tetragonal Na<sub>8</sub>LiTe (P4/nmm, #129), spin polarization neglected by DFT-PBE => computed band-gap energy 0.00 eV
monoclinic SrSnSe<sub>2</sub> (P2<sub>1</sub>/m, #11) by vdW-DF-cx => computed band-gap energy 0.21 eV
orthorhombic CsVO<sub>2</sub>Cl<sub>2</sub> (Pnma, #62) by DFT (r2SCAN) => computed band-gap energy 3.47 eV
tetragonal Tl<sub>2</sub>MnSe<sub>4</sub> (I-4, #82) by DFT (r2SCAN) => computed band-gap energy 0.54 eV
orthorhombic Na<sub>2</sub>S<sub>2</sub>O<sub>7</sub> (disodium disulfate) (Fmm2, #42) by hybrid DFT (HSE06) => computed band-gap energy 6.89 eV
rhombohedral PbNiTeO<sub>6</sub> (R3, #146) by r2SCAN+U => computed band-gap energy 1.29 eV
Na3ScO2(N3)2 (R-3m) by r2SCANh => computed band-gap energy 4.64 eV
hexagonal ZnMoN<sub>2</sub> (P6<sub>3</sub>mc, #186) by hybrid DFT (HSE06) => computed band-gap energy 0.55 eV
hexagonal Li<sub>7</sub>O<sub>2</sub>N (P6<sub>3</sub>/mmc, #194) by hybrid DFT (HSE06) => computed band-gap energy 3.77 eV
HfMnP (Pnma) by DFT-PBE => computed band-gap energy 0.00 eV
tetrarooseveltite (bismuth orthoarsenate) by hybrid DFT (HSE06) => computed band-gap energy 4.40 eV
CuMnF6 (P2/c) by DFT (r2SCAN) => computed band-gap energy 0.40 eV
CaFe2O4-type BaDy<sub>2</sub>O<sub>4</sub> by hybrid DFT (HSE06) (remark: 4f levels left out) => computed band-gap energy 4.75 eV
triclinic K<sub>2</sub>Ti<sub>2</sub>F<sub>9</sub> (P1, #1) by r2SCAN+U => computed band-gap energy 0.70 eV
RbMoRe2As3 (Immm) by hybrid DFT (HSE06) => computed band-gap energy 0.00 eV
γ-GaSe (R3m) by hybrid DFT (HSE06) => computed band-gap energy 1.98 eV [experimental value: band gap 2.0 eV]
triclinic SrMn<sub>2</sub>O<sub>4</sub> (P-1, #2) by r2SCAN+U+rVV10 => computed band-gap energy 1.91 eV
tetragonal LiRuGe (I4/mmm, #139) by DFT (r2SCAN) => computed band-gap energy 0.00 eV
tetragonal CaTiF<sub>4</sub> (I4<sub>1</sub>/amd, #141) by r2SCAN+U => computed band-gap energy 2.56 eV
monazite-type lanthanum chromate(V) by hybrid DFT (HSE06) => computed band-gap energy 2.30 eV
monoclinic Na<sub>2</sub>OH<sub>6</sub>F<sub>6</sub> (P2<sub>1</sub>/c, #14) by HSE06+D3 => computed band-gap energy 9.00 eV
orthorhombic GdPt<sub>4</sub>Si<sub>2</sub> (Cmmm, #65) by DFT-PBE => computed band-gap energy 0.00 eV
cubic RbGd<sub>2</sub>F<sub>7</sub> (Fd-3m, #227) by DFT-PBE => computed band-gap energy 4.28 eV
CsLiMoP2 (I-4m2) by hybrid DFT (HSE06) => computed band-gap energy 0.00 eV
Sb2SeS2 (Pnma) by hybrid DFT (HSE06) => computed band-gap energy 1.78 eV [experimental value: Sb2SeS2 (alloy, Pnma): band gap 1.42 eV (film, optical transmission)]
cubic Y<sub>3</sub>UOs<sub>4</sub> (Im-3m, #229) by DFT-PBE => computed band-gap energy 0.00 eV
LuBr3 (R-3) by DD-r2SCANH with spin-orbit coupling => computed band-gap energy 6.59 eV
CuPt-ordered In<sub>0.5</sub>Al<sub>0.5</sub>P by hybrid DFT (HSE06) => computed band-gap energy 2.04 eV [experimental value: In0.5Al0.5P (alloy, F-43m): smallest direct gap 2.69 eV (film, 5 K)]
tetragonal AcCuNb<sub>2</sub>O<sub>7</sub> (P4/mmm, #123) by DFT (r2SCAN) => computed band-gap energy 0.66 eV
tetragonal AgBi<sub>2</sub>O<sub>2</sub>Cl<sub>3</sub> (P4/nmm, #129) by r2SCAN+rVV10 => computed band-gap energy 1.14 eV
tetragonal SrHI (strontium hydride iodide) (P4/nmm, #129) by DFT (r2SCAN) => computed band-gap energy 3.90 eV
monoclinic Cd<sub>3</sub>V<sub>2</sub>O<sub>8</sub> (cadmium orthovanadate) (C2/m, #12) by hybrid DFT (HSE06) => computed band-gap energy 3.94 eV